DFT results

Hg3MgSeTe3 in No. 160, (0001)-plane biaxial strain: +0.8%; HISS; volume per atom 33.2 A^3/atom
AlB2-type TaB2 in No. 191; PET-MAD-S 1.6 (machine-learned potential); volume per atom 9.1 A^3/atom; vs measured: volume 8.81 Å³/atom (diffraction)
MoTiCN in No. 166; r2SCAN meta-GGA; volume per atom 10.0 A^3/atom
Nb3HfN4 in No. 47; PET-OMAD-S (machine-learned potential); volume per atom 10.7 A^3/atom
CaGe2Te3 in No. 71; DFT (PBEsol); volume per atom 27.8 A^3/atom
Rb2TeO3 in No. 150, (0001)-plane biaxial strain: +1.5%; HSE06 hybrid DFT; volume per atom 24.1 A^3/atom; vs measured: unstrained Rb2TeO3 (C2/m): volume 22.73 Å³/atom (diffraction)
CuRhScSi2 in No. 22; r2SCAN meta-GGA; volume per atom 14.9 A^3/atom
FeMgF6 in No. 148, (0001)-plane biaxial strain: +2.4%; PET-OMat-S (machine-learned potential); volume per atom 13.5 A^3/atom